Computed values

Compound	Symmetry	Case	Functional	Remark	Volume [Å³/atom]	lab value
Al2ZrO5	Cmcm, #63	+0.5% biaxial strain in the (001) plane	GGA-PBEsol	-	11	-
ordered Sn0.5Si0.5As	I-42d, #122	-	AM05	-	23	-
Sc4SbGaN2	P-6m2, #187	-	r²SCAN	-	16	-
RbIn4I5	I4/m, #87	+0.75% biaxial strain in the (001) plane	PET-OMAD-S (machine-learned potential)	-	41	-
Sr2Ni2GaGe	P4mm, #99	-	SevenNet-l3i5 (machine-learned potential)	-	24	-
Ga2In2AsSb3	R3m, #160	-	r²SCAN	-	31	-
Sr2CaSbBr3	P4/mmm	-	r²SCAN+D4	-	36	-
ZrSn2Se6	P-3m1, #164	-	HSE06+D3(BJ)	-	24	-
Sr2SiF8	C2/m, #12	+3% uniaxial strain along [001]	r²SCAN+D4	-	14	-
Mn4Zn3GaPb4	Amm2, #38	-	r²SCAN	not the ground state	20	-
Nb3B4	Immm, #71	-	r²SCAN	-	10	volume = 10.97 Å³/atom (diffraction)
Ca6GeO8	Fm-3m, #225	-	HSE	-	14	-
IrPdCuGa	F-43m	at 10 GPa	MS2	-	13	-
TiRu2Al3	Pm, #6	-	LDA	-	14	-
ordered CdS0.5Te0.5	P-4m2, #115	-	Stillinger-Weber (force field)	-	29	-
W2AlRh	Pmm2, #25	-	GGA-PBEsol	-	15	-
Ag2ZnPbS4	I-4, #82	-	HSE	-	24	-
In5P2AsNSb	Cm, #8	-	GGA-PBEsol	-	25	-
Hf2CSe	R3m	-	HSE	-	16	-
Pb4S2SeTe	I-4m2, #119	at 1.5 GPa	MS-B86bl	-	29	-
La2Zn2GeSn	P-6m2, #187	-	SCAN+rVV10	-	24	-
ordered GaP0.625Sb0.375	Pm, #6	-	GGA-PBEsol	-	23	-
Cs2NaLiSe2	P-4m2, #115	-	PBEsol+D3(BJ)	-	29	-
Ta2VRh	P4/mmm, #123	-	optPBE-vdW	-	16	-